Calculated properties

We ran HSE06 on a neutral Bi vacancy defect in BiAlF$_6$ (No. 148) (calculated in a cell of 32 atoms) and found that its computed largest spacing between adjacent energy levels near the Fermi level is 5.232 eV, its computed electronic gap between occupied and empty levels is 0.772 eV, its total spin magnetic moment of the cell is 3 μ_B and its largest local spin magnetic moment μ$_{spin}$ is 0.180 μ_B.
When Ta substituting for Bi in MgBi2O6 (P42/mnm) (1 in 8) is calculated with r2SCAN, the computed largest spacing between adjacent energy levels near the Fermi level is 0.434 eV and the computed electronic gap between occupied and empty levels is 0.434 eV. As measured, undoped MgBi2O6 (trirutile, P42/mnm) has a band gap of 1.66 eV (powder, UV-Vis diffuse reflectance).
When a Pt-for-Sn substitution in copper zinc tin sulfide (Cu$_2$ZnSnS$_4$) (No. 121) (1-in-4 replacement) is calculated with HSE06, the computed largest spacing between adjacent energy levels near the Fermi level is 0.310 eV and the computed electronic gap between occupied and empty levels is 0.000 eV.
We ran HSE12s on Ba$_2$UCuO$_6$ (No. 87) and found that its computed largest spacing between adjacent energy levels near the Fermi level is 3.637 eV, its computed electronic gap between occupied and empty levels is 3.637 eV and its largest local spin magnetic moment μ$_{spin}$ is 0.798 μ_B.
When InGa$_2$AlAs$_4$ (No. 121) is calculated with HSE06, the computed largest spacing between adjacent energy levels near the Fermi level is 1.354 eV and the computed electronic gap between occupied and empty levels is 1.354 eV.
We ran r2SCAN on an As-for-O substitution (4-fold site) in indium disilicate (In$_2$Si$_2$O$_7$) (No. 227) (1-in-28 replacement) and found that its computed largest spacing between adjacent energy levels near the Fermi level is 1.037 eV.
When Pb$_4$Sn$_2$S$_5$Se (No. 6) is calculated with HSE06, the computed largest spacing between adjacent energy levels near the Fermi level is 0.358 eV and the computed electronic gap between occupied and empty levels is 0.358 eV.
When a neutral Cd antisite on the Ba site in Ba$_2$CdH$_6$ (No. 139) (calculated in a cell of 36 atoms) is calculated with r2SCAN50, the computed largest spacing between adjacent energy levels near the Fermi level is 4.511 eV and the computed electronic gap between occupied and empty levels is 4.511 eV.